crystal; space group; case; experiment; functional; result
η-Hf3N2; -; compare: mixture; -; DFT-LDA; "LDA equilibrium volume 13.29 Å^3/atom; LDA-calculated formation enthalpy ΔH_f at 0 K -1.744 eV per atom"
Sr3Hg3Sn2; Cmcm; compare: mixture; -; DFT-LDA; "LDA equilibrium volume 27.91 Å^3/atom; LDA-calculated formation enthalpy ΔH_f at 0 K -0.658 eV per atom"
Hf3Si; P42/n; compare: mixture; -; DFT-LDA; "LDA equilibrium volume 18.74 Å^3/atom; LDA-calculated formation enthalpy ΔH_f at 0 K -0.553 eV per atom"
Cu3Nb2O8; P-1; compare: mixture; -; DFT-LDA; "LDA equilibrium volume 10.96 Å^3/atom; LDA-calculated formation enthalpy ΔH_f at 0 K -1.896 eV per atom; LDA max. site moment 0.46 μ_B"
Ti2GeSi; P21/m; compare: elements; -; DFT-LDA; "LDA equilibrium volume 14.65 Å^3/atom; LDA-calculated formation enthalpy ΔH_f at 0 K -0.774 eV per atom"
Mo2BC (molybdenum boron carbide); Cmcm; compare: mixture; -; DFT-LDA; "LDA equilibrium volume 10.01 Å^3/atom; LDA-calculated formation enthalpy ΔH_f at 0 K -0.343 eV per atom"
Y2Ni3Rh; R-3m; compare: elements; -; DFT-LDA; "LDA equilibrium volume 14.86 Å^3/atom; LDA-calculated formation enthalpy ΔH_f at 0 K -0.555 eV per atom"
HfTa3Si2; Fmm2; compare: mixture; -; DFT-LDA; "LDA equilibrium volume 15.95 Å^3/atom; LDA-calculated formation enthalpy ΔH_f at 0 K -0.633 eV per atom"
AuCu3-type UIr3; -; compare: elements; volume 16.28 Å³/atom (diffraction); DFT-LDA; "LDA equilibrium volume 15.77 Å^3/atom; LDA-calculated formation enthalpy ΔH_f at 0 K -0.567 eV per atom; LDA max. site moment 0.00 μ_B"
Y4Co4Ga; C2/m; compare: mixture; -; DFT-LDA; "LDA equilibrium volume 17.63 Å^3/atom; LDA-calculated formation enthalpy ΔH_f at 0 K -0.363 eV per atom; LDA max. site moment 0.00 μ_B"
ScMnSi2; Pbam; compare: mixture; -; DFT-LDA; "LDA equilibrium volume 13.58 Å^3/atom; LDA-calculated formation enthalpy ΔH_f at 0 K -0.735 eV per atom; LDA max. site moment 0.00 μ_B"
Sc3V2Si3; P63/mcm; compare: elements; -; DFT-LDA; "LDA equilibrium volume 15.44 Å^3/atom; LDA-calculated formation enthalpy ΔH_f at 0 K -0.742 eV per atom; LDA max. site moment 0.00 μ_B"